Formula, Symmetry, System, Method, Remark, Result, expt.
barium copper oxide (BaCu2O3), #65, "V_O^0 (3-fold site), 36-site supercell", hybrid DFT (HSE06), -, density of states within about 0.4 eV of the Fermi energy 0.168 states/eV per atom, -
strontium iodide (SrI2), #166, -, DFT (LDA), -, theoretical direct band gap 3.723 eV, -
yttrium telluride (YTe2), #129, "Te_Y^0, 24-site supercell", r²SCAN+rVV10, doubtful: the cell's symmetry or starting geometry may have kept it from a lower structure, density of states within about 0.4 eV of the Fermi energy 0.307 states/eV per atom, -
Ga3P2As, #12, "P_i^0, 36-atom simulation cell, with respect to the elemental phases", PBEsol+D3, doubtful: it includes the strain energy of another functional's geometry, formation energy 2.5 eV, -
barium mercury tin sulfide (BaHgSnS4), #40, "Sn_Hg^0, 28-site supercell", hybrid DFT (HSE06), -, theoretical largest gap near E_F 1.939 eV; theoretical gap between the highest occupied and lowest unoccupied levels 1.939 eV, undoped BaHgSnS4 (Ama2): band gap 2.77 eV (powder)
TiAl3-type InPd3, #139, "Pb_In, 1 in every 8 substituted", r²SCAN+SOC, doubtful: it includes the strain energy of another functional's geometry, energy of substitution 0.9 eV, -
AgCu4, P4/nmm, "(101) surface, 10.7 Å film", HSE12s, -, workfunction 4.2 eV, -
SnGe2, I41/amd, "In substituting for Sn, 1 in 10", DFT (LDA), -, density of states within about 0.4 eV of the Fermi energy 0.154 states/eV per atom, -